{"formula": "Ca₃Ag₄Al₇", "sg": "No. 2", "case": "Vac_Ag[0] (9-fold site), 28-atom cell", "xc": "HSE03", "average DOS within approximately ±0.4 eV of the Fermi level [states/eV per atom]": 0.322}
{"formula": "Hf₂NiP", "sg": "No. 11", "case": "(010) slab, 7.1 Å film", "xc": "LDA", "remark": "doubtful: it includes the strain energy of another functional's geometry", "specific surface energy [J/m²]": 2.69}
{"formula": "Sc₆AsP₂Sb₃", "sg": "No. 12", "case": "Oᵢ[0], 36-atom cell", "xc": "r²SCAN", "average DOS within approximately ±0.4 eV of the Fermi level [states/eV per atom]": 0.229}
{"formula": "KCa₂BiO₅", "sg": "No. 71", "xc": "PBEsol+D3(BJ)", "remark": "doubtful: it includes the strain energy of another functional's geometry", "formation enthalpy [eV/atom]": -2.12}
{"formula": "Pt₅PdSe₁₂", "sg": "No. 12", "case": "As_Se (site 4 of 4), 1 in 24", "xc": "rVV10", "substitution energy [eV]": 0.29}
{"formula": "Sc8ZrN6", "sg": "R-3", "case": "neutral Sc vacancy (6-fold site), 30-atom cell", "xc": "GGA-PBEsol", "average DOS within approximately ±0.4 eV of the Fermi level [states/eV per atom]": 0.389}
{"formula": "VIrCuGa", "sg": "No. 216", "case": "(110) slab, 18.9 Å film", "xc": "GGA-PBEsol", "average nearest-neighbor distance [Å]": 2.523, "slab thickness between the outermost nuclei [Å]": 17.09, "shortest interatomic distance [Å]": 2.439}
{"formula": "Pb5SnSe3Te3", "sg": "Cm", "case": "neutral Se vacancy (site 1 of 3), 36-atom cell, from the pure elements", "xc": "r²SCAN", "E_form [eV]": 2.58}
{"formula": "V2Te9", "sg": "C2/c", "case": "neutral F interstitial, 44-atom cell, from the pure elements", "xc": "HSE06+D3(BJ)", "remark": "doubtful: it includes the strain energy of another functional's geometry", "E_form [eV]": -4.42}
{"formula": "BaYIn₂", "sg": "No. 123", "case": "Vac_Ba[0], 32-atom cell, from the pure elements", "xc": "GGA-PBEsol", "E_form [eV]": 1.86}
{"formula": "Mo₃C₂Si", "sg": "No. 194", "case": "Nb_Mo (6-fold site), 1 in 24", "xc": "HSE", "remark": "doubtful: the cells may differ in a second way, such as a distortion that only some of them made, so their differences needn't come from the stated change", "substitution energy [eV]": -2.05}
{"formula": "Fe₁₃Ge₃", "sg": "No. 221", "xc": "PBEsol+DMFT", "computed energy band gap [eV]": 0.00}
{"formula": "Zr₆RhSn", "sg": "No. 200", "case": "Zr_Sn[0], 32-atom cell", "xc": "HSE", "average DOS within approximately ±0.4 eV of the Fermi level [states/eV per atom]": 0.939}
{"formula": "Ga₄AlAs₃Sb₂", "sg": "No. 160", "xc": "r²SCAN", "V/N [Å^3/atom]": 25.3}
{"formula": "zinc selenide", "sg": "No. 166", "experiment": "ZnSe (F-43m): volume 22.55 Å³/atom (diffraction)", "xc": "PET-MAD-S 1.6+D3(BJ) (machine-learned potential)", "V/N [Å^3/atom]": 22.3}
{"formula": "tetragonal scheelite BiVO4", "sg": "I41/a", "case": "Te substituting for V, 1 in 4", "xc": "GGA-PBEsol", "remark": "doubtful", "total spin magnetic moment of the cell [μ_B]": 0.333, "maximum local spin moment [μ_B]": 0.057}
{"formula": "Cd₂OS", "sg": "No. 62", "case": "Hg_Cd (4-fold site), 1 in 16", "xc": "HSE", "computed widest DOS gap near the Fermi level EF [eV]": 1.062, "computed E_LUMO − E_HOMO [eV]": 1.062}
{"formula": "InGa₅P₃As₃", "sg": "No. 156", "case": "Vac_Ga[0] (site 5 of 5), 36-atom cell, from the pure elements", "xc": "GGA-PBEsol", "remark": "doubtful", "E_form [eV]": 3.14}
{"formula": "TaRu", "sg": "Cmmm", "case": "(100) surface, 12.2 Å film", "xc": "GGA-PBEsol", "average DOS within approximately ±0.2 eV of the Fermi level [states/eV per atom]": 0.920}
{"formula": "chalcopyrite CuInS2", "sg": "I-42d", "case": "Pd substituting for In, 1 in 8", "xc": "PBEsol+DMFT", "highest long-lived on-site d-electron moment in the paramagnetic (PM) phase [μ_B]": 0.069, "maximum short-time (τ = 0) d-shell moment [μ_B]": 0.621}
{"formula": "Zr₅TaSi₄", "sg": "No. 83", "case": "Siᵢ[0], 30-atom cell", "xc": "HSE", "average DOS within approximately ±0.4 eV of the Fermi level [states/eV per atom]": 0.394}
{"formula": "HfAuZn₄", "sg": "No. 191", "case": "Au_Hf[0], 36-atom cell", "xc": "r²SCAN", "average DOS within approximately ±0.4 eV of the Fermi level [states/eV per atom]": 0.325}
{"formula": "Y₄AsSe₃", "sg": "No. 65", "case": "I_Se (site 1 of 2), 1 in 12", "xc": "r²SCAN", "average DOS within approximately ±0.4 eV of the Fermi level [states/eV per atom]": 0.413}
{"formula": "magnesium titanate", "sg": "No. 2", "case": "(100) slab, 20.1 Å film", "xc": "r2SCAN+rVV10", "specific surface energy [J/m²]": 1.00}
{"formula": "gold(I) iodide", "sg": "No. 67", "case": "S_I, 1 in 16", "xc": "PET-OMat-S (machine-learned potential)", "remark": "doubtful: it includes the strain energy of another functional's geometry", "substitution energy [eV]": 0.89}
{"formula": "Ru₂Co₃Ni₂", "sg": "No. 8", "case": "(010) slab, 5.3 Å film", "xc": "GGA-PBEsol", "net magnetic moment μ [μB per atom]": 0.77}
{"formula": "manganese aluminum", "sg": "No. 221", "case": "(110) slab, 6.2 Å film", "xc": "MACE-MPA-0 (machine-learned potential)", "specific surface energy [J/m²]": 1.72}
{"formula": "ThCrS₃", "sg": "No. 62", "case": "(001) slab, 8.8 Å film", "xc": "GGA-PBEsol", "remark": "not the ground state", "average nearest-neighbor distance [Å]": 2.433, "slab thickness between the outermost nuclei [Å]": 7.916, "shortest interatomic distance [Å]": 2.290}
{"formula": "BaGa₄", "sg": "No. 139", "case": "La_Ba, 1 in 5", "xc": "r²SCAN", "lattice parameter a [Å]": 4.546, "unit cell dimension c [Å]": 10.61, "doped-site bond distance d_avg, averaged over the 16 nearest neighbours [Å]": 3.454, "per-atom volume change ΔV/V0 [%]": -2.033}
{"formula": "ScInS₃", "case": "Vac_Sc[0] in a sheet, 20-atom cell", "xc": "BLYP", "remark": "doubtful: the cell, or its vacuum, may be too small for this result", "maximum local spin moment [μ_B]": 0.442}
{"formula": "Ti₄Nb₂Mo", "case": "(001) film, about 12 Å thick ({11-20} on the underlying hexagonal axes), with Ta for the outermost Nb", "xc": "GGA-PBEsol", "average nearest-neighbor distance [Å]": 2.619, "geometric thickness (center to center of the outermost atoms) [Å]": 10.69, "distance from a substituted site to the nearest host atom in the film [Å]": 2.552}
{"formula": "red lead", "sg": "No. 55", "experiment": "Pb3O4 (P42/mbc): band gap 2.1 eV (powder, optical)", "xc": "HISS", "computed widest DOS gap near the Fermi level EF [eV]": 2.443, "computed E_LUMO − E_HOMO [eV]": 2.443}